According to vdW-DF3-opt1, PdO2 [P-3m1] has a theoretical smallest direct gap of 1.335 eV.

According to DFT (PBEsol), half-Heusler LiZnP has a shear modulus (Hill average) of 55.02 GPa, a Young's modulus (Hill average) of 130.9 GPa, an elastic constant C11 of 135.3 GPa, an elastic constant C12 of 37.79 GPa and an elastic constant C44 of 59.64 GPa.

At the PET-MAD-S 1.6+D3(BJ) (machine-learned potential) level, the scandium aluminum nitride ScAlN2 [P4/mmm, #123] (+1.2% biaxial strain in the (001) plane) shows a volume of 10.0 Å³/atom.

At the hybrid DFT (HSE06) level, the silver barium thallium iodide AgBa2TlI6 [R3, #146] (on the lattice of KBa2TlI6) shows a theoretical smallest direct gap of 4.177 eV.

At the DFT (r2SCAN) level, the cadmium mercury zinc telluride CdHg2Zn2Te5 [R3m, #160] shows a lowest optical phonon at the zone centre (negative if imaginary) of 17.94 cm⁻¹.

At the DFT (r2SCAN) level, MnGeF6 [P-1, #2] (remark: doubtful) shows a hole mass (harmonic mean over directions) of 4.740 m_e.

At the r2SCAN-L level, Cd3HgSb4As4 [R3m] (+4.5% biaxial strain in the (0001) plane, other dimensions held) shows a theoretical band gap of 0.00 eV.

According to revTPSS, the calcium ruthenium rhodium germanide Ca2RuRhGe2 [P-4m2, #115] has a formation energy of -0.68 eV/atom.

At the hybrid DFT (HSE06) level, the vanadium selenide VSe2 [Pbca, #61] (remark: doubtful: it relaxed to a cell whose proportions differ from the given one's by over 8%) shows a density of states within about 0.4 eV of the Fermi level of 0.293 states/eV per atom, a spin polarisation near the Fermi level of 68.61 % and a largest spin moment on one atom of 1.953 μB.

According to BLYP, the Fe-Pt compound FePt4 [I4/m, #87] (remark: doubtful: it includes the strain energy of another functional's geometry) has a formation energy of -0.09 eV/atom.

At the hybrid DFT (HSE06) level, the Ti-Zn-In compound Ti3Zn2In [P4/mmm, #123] shows a density of states within about 0.2 eV of the Fermi level of 0.764 states/eV per atom.

According to hybrid DFT (HSE06), the francium rubidium silver telluride FrRbAg2Te2 [P-3m1, #164] has a lattice constant a of 4.849 Å, a lattice constant c of 11.00 Å, a density of 5.781 g/cm³, a mean distance to the nearest neighbour of 3.174 Å, a shortest distance from Rb to its first shell of neighbours of 3.817 Å and a longest distance from Rb to its first shell of neighbours of 3.822 Å.

According to DFT (PBEsol), the strontium bismuth oxide Sr2BiO2 [I4/mmm, #139] has a density of states within about 0.2 eV of the Fermi level of 0.553 states/eV per atom.

According to EAM (force field), the Zr-Ni-Cu-Al compound ZrNiCuAl [P-3m1, #164] has a volume of 15.5 Å³/atom.

At the DFT (PBEsol) level, B2 RbI (remark: without LO-TO splitting) shows a highest zone-center phonon of 62 cm-1. In the lab, RbI (Fm-3m) shows a highest zone-centre phonon of 76 cm⁻¹ (film, far-infrared transmission).

According to DFT (r2SCAN), HfO2 [Pmn21] (+3.38% shear strain between [100] and [010]) has a mean distance to the nearest neighbour of 2.067 Å, a shortest distance from O to its first shell of neighbours of 2.056 Å and a longest distance from O to its first shell of neighbours of 2.335 Å.

At the DFT (r2SCAN) level, SiO2 [C2, #5] (-0.75% uniaxial strain along [100]) shows a theoretical band gap of 6.54 eV. Experimentally, unstrained SiO2 (phase not stated) has a band gap of 8.8 eV (approximate value).

According to LAK, Pb3GeSi6 [R3m, #160] has a density of states within about 0.2 eV of the Fermi level of 0.088 states/eV per atom.

At the DFT (r2SCAN) level, Cu2ZnSiSe2Te2 [Fmm2, #42] shows a lattice constant a of 8.093 Å, a lattice constant b of 8.215 Å, a lattice constant c of 11.46 Å, a density of 5.526 g/cm³ and a mean distance to the nearest neighbour of 2.432 Å.

At the hybrid DFT (HSE06) level, the Pt-Co-Al compound Pt2CoAl3 [P4/mmm, #123] (-1.5% uniaxial strain along [110]) (remark: without LO-TO splitting) shows a highest zone-center phonon of 391 cm-1.

At the DD-r2SCANH level, the cesium niobium fluoride CsNbF6 [R-3m, #166] shows a theoretical band gap of 11.24 eV.

At the SOGGA level, the Co-Cu-Au compound CoCuAu8 [Cmmm, #65] (remark: not the ground state) shows a spin polarisation near the Fermi level of -62.61 % and a largest spin moment on one atom of 1.696 μB.

According to TASK, Cs2NaIrO6 [Fm-3m] (remark: doubtful) has a hole mass (harmonic mean over directions) of 5.831 m_e.

At the r2SCAN0 level, wurtzite CdSe (+0.5% biaxial strain in the (10-10) plane) shows a theoretical smallest direct gap of 2.449 eV. When unstrained CdSe (α, P63mc) is measured, the band gap is 1.74 eV (298 K).

At the DFT (PBEsol) level, Be2SnGeP4 [I-4, #82] (-1.5% biaxial strain in the (001) plane, other dimensions held) (remark: without LO-TO splitting) shows a highest zone-center phonon of 647 cm-1.

At the SG4 level, L12 Pd3Sn (+0.75% biaxial strain in the (111) plane) shows an energy relative to the unstrained cell of 1.653 meV/atom and a mean in-plane stress, positive in tension of 2.249 GPa.

According to PET-OMat-S (machine-learned potential), the Hf-Mn-Ga compound Hf2Mn3Ga [R-3m, #166] (remark: without LO-TO splitting) has a highest zone-center phonon of 336 cm-1.

At the DFT (r2SCAN) level, the potassium gallium sulfide KGaS2 [I4/mcm, #140] shows a static dielectric constant of 7.7.

According to WC, the magnesium zinc selenide MgZnSe2 [P3m1, #156] (-2% uniaxial strain along [0001]) has a volume of 24.8 Å³/atom.

According to DFT (PBEsol), MoPAs [Cmc21, #36] has a volume of 15.4 Å³/atom.

At the DFT (r2SCAN) level, Zn6MgS6Se [R3m, #160] shows a lowest optical phonon at the zone centre (negative if imaginary) of 31.33 cm⁻¹.

According to DFT (PBEsol), Nb4CN3 [Pmm2] has an elastic Debye temperature of 740.7 K.